Calculated properties

[PET-OMAD-S (machine-learned potential)] TaV2N3 (space group R32, rhombohedral): atomic volume = 9 Å³/atom
[TM] NaSrAs (space group F-43m, cubic): atomic volume = 30 Å³/atom; vs expt.: NaSrAs (P-62m): volume 27.04 Å³/atom (diffraction)
[PBEsol] CuPt-ordered In0.5Al0.5P, +1% uniaxial strain along [0001]: atomic volume = 23 Å³/atom
[HSE06] Pb4P2IBr (space group P2/m): atomic volume = 31 Å³/atom
[r²SCAN] In5GaN6 (space group C222, orthorhombic): atomic volume = 15 Å³/atom
[HISS] Rh3CoGa2 (space group P2/m, monoclinic): atomic volume = 13 Å³/atom
[r²SCAN] RuAl2 (space group I4/mmm, tetragonal): atomic volume = 14 Å³/atom
[PBEsol] BaPtGa (space group P-6m2): atomic volume = 26 Å³/atom
[r²SCAN] Hf2NbZn (space group P4/mmm, tetragonal): atomic volume = 19 Å³/atom
[r²SCAN] In6PAs5 (space group P3m1): atomic volume = 28 Å³/atom
[vdW-DF3-opt2] CdInAlSe3Te (space group P1, triclinic), +3.6% uniaxial strain along [100]: atomic volume = 29 Å³/atom
[HSE06] ordered ScP0.5Sb0.5 (space group P4/mmm, tetragonal): atomic volume = 22 Å³/atom
[r²SCAN] Rb3TlCl4 (space group I4/mmm, tetragonal): atomic volume = 35 Å³/atom
[PET-OMat-S (machine-learned potential)] Hg2Cu3S5 (space group R3m, rhombohedral): atomic volume = 21 Å³/atom
[HSE06] eta-AuSn4 (space group Ccce), -1.6% biaxial strain in the (010) plane: atomic volume = 25 Å³/atom; vs expt.: unstrained AuSn4 (Aea2): volume 24.84 Å³/atom (diffraction)
[r2SCAN+SOC] HfScTi2P2 (space group P4mm, tetragonal): atomic volume = 16 Å³/atom
[r²SCAN] In6PSb5 (space group P3m1, trigonal): atomic volume = 34 Å³/atom
[LDA] Pd3Cu2Ag (space group P-3m1, trigonal): atomic volume = 14 Å³/atom
[r²SCAN] InVO4 (space group Pnc2): atomic volume = 11 Å³/atom; vs expt.: InVO4 (Cmcm): volume 13.53 Å³/atom (diffraction)
[r²SCAN] Y3LuSb2Te2 (space group Cm, monoclinic): atomic volume = 29 Å³/atom
[HSE06] BaYAu2 (space group P4/mmm, tetragonal): atomic volume = 27 Å³/atom
[PBEsol] IrSb (space group P63/mmc), +2.4% uniaxial strain along [1-100]: atomic volume = 19 Å³/atom
[PET-MAD-S 1.6 (machine-learned potential)] RhAsS (space group P213, cubic): atomic volume = 16 Å³/atom
[PET-MAD-S 1.6 (machine-learned potential)] ordered Ge0.5Si0.5O2 (space group Cmmm, orthorhombic), -2% biaxial strain in the (001) plane: atomic volume = 8 Å³/atom